Calculated properties

With r2SCAN, we obtain for Sn substituting for As in chalcopyrite MgSiAs2 in I-42d (1 in 32) a calculated maximum bandgap in the neighbourhood of the Fermi energy of 0.641 eV and a calculated energy gap between occupied and unoccupied states of 0.641 eV. Experimentally, undoped MgSiAs2 (I-42d) has a band gap of 1.83 eV.
With HLE17, we obtain for the point defect N_S in Na₃VO₃S in R3c, rhombohedral (site fraction 1/4) a calculated maximum bandgap in the neighbourhood of the Fermi energy of 1.736 eV and a calculated energy gap between occupied and unoccupied states of 0.000 eV.
Calculations on a nanosheet of YFBr₂ with PBEsol yield a calculated maximum bandgap in the neighbourhood of the Fermi energy of 3.691 eV and a calculated energy gap between occupied and unoccupied states of 3.691 eV.
Calculations on the point defect B_Se (site 2 of 2) in epsilon-InSe (site fraction 1/16) with r²SCAN+D3(BJ) yield a calculated maximum bandgap in the neighbourhood of the Fermi energy of 0.556 eV and a calculated energy gap between occupied and unoccupied states of 0.000 eV. As measured, undoped InSe (P-6m2) has a band gap of 1.31 eV (4 K, near-band-edge photoluminescence peak).
With DD-RSH-CAM, we obtain for vanadium on the tin site in Cd₂SnSe₄ in I4̄, tetragonal (site fraction 1/5) (remark: doubtful) a calculated maximum bandgap in the neighbourhood of the Fermi energy of 2.325 eV.
With SOGGA, we obtain for LiCaGaN₂ in P2₁/c, monoclinic a calculated maximum bandgap in the neighbourhood of the Fermi energy of 2.243 eV and a calculated energy gap between occupied and unoccupied states of 2.243 eV.
Calculations on a neutral O vacancy (2-fold site) in KLiSO4 in P63 (42-atom cell) with PBE0 yield a calculated maximum bandgap in the neighbourhood of the Fermi energy of 6.720 eV and a calculated energy gap between occupied and unoccupied states of 6.720 eV.
Calculations on the point defect Re_V in scheelite ScVO₄ (site fraction 1/8) with HSE06 yield a calculated maximum bandgap in the neighbourhood of the Fermi energy of 1.740 eV, a calculated energy gap between occupied and unoccupied states of 1.418 eV, a total magnetization of the cell of 2 Bohr magnetons and a max. atomic spin moment ms of 0.957 Bohr magnetons. In experiments on undoped ScVO4 (I41/amd), the optical gap is 3.49 eV (77 K, lowest band of the luminescence excitation spectrum).